Simulation summary

KBiP2S6 (P21) by r2SCAN+rVV10 -> volume 23.9 Å³/atom; vs expt.: volume 24.25 Å³/atom (293 K, diffraction)
KBiSe2 (R-3m) by r2SCAN+rVV10 -> volume 30.0 Å³/atom; vs expt.: volume 30.22 Å³/atom (298 K, diffraction)
FeCo3Ge2 (Immm) by DFT (r2SCAN) -> volume 11.7 Å³/atom
PtCOCl2 (P-4) by r2SCAN+D4 -> volume 22.4 Å³/atom; vs expt.: PtCOCl2 (P42/m): volume 22.04 Å³/atom (diffraction)
Ba3SiO3 (P42/mcm) by DFT (r2SCAN) -> volume 22.0 Å³/atom
Cs3Ag3P2 (R-3m) by r2SCAN+rVV10 -> volume 30.7 Å³/atom
Lu2Hf5O13 (P1) by hybrid DFT (HSE06) -> volume 11.7 Å³/atom
Ta3Mn8Al5 (Pm-3m) by DFT (r2SCAN) -> volume 14.5 Å³/atom
K2CuIO6 (Fm-3m) by r2SCAN+rVV10 -> volume 12.1 Å³/atom
Mg5In (Cm) by DFT (r2SCAN) -> volume 23.1 Å³/atom
Co4GeSi3 (R3) by DFT-PBE -> volume 11.3 Å³/atom
NaCaBiF6 (P3) by DFT (r2SCAN) -> volume 12.8 Å³/atom
Zn2TiGeN4 (I-4) by DFT (r2SCAN) -> volume 11.7 Å³/atom
CdMnCr4Se8 (F-43m) by DFT (r2SCAN) -> volume 22.1 Å³/atom
CsTlSn2Se6 (P1) by HSEsol -> volume 32.1 Å³/atom
Li2AlRhS4 (P21/m) by DFT (r2SCAN) -> volume 17.0 Å³/atom
RbSiF5 (Pna21) by PBE0 -> volume 15.3 Å³/atom
TaSe2 (C2/m) by DFT-PBE -> volume 25.6 Å³/atom; vs expt.: TaSe2 (P63/mmc): volume 21.58 Å³/atom (diffraction)
TmNiSi2 (Cmcm) by DFT-PBE -> volume 15.9 Å³/atom
LuCu5S4 (P21/m) by DFT (r2SCAN) -> volume 16.6 Å³/atom
Os3C4O4I8 (P-1) by r2SCAN+rVV10 -> volume 26.7 Å³/atom
BaSc2OF6 (Cmcm) by DFT (r2SCAN) -> volume 14.0 Å³/atom
InAlCl4 (Pnma) by r2SCAN+rVV10 -> volume 28.2 Å³/atom; vs expt.: volume 29.78 Å³/atom (298 K, diffraction)
KCoSi2O6 (C2/c) by DFT (r2SCAN) -> volume 11.4 Å³/atom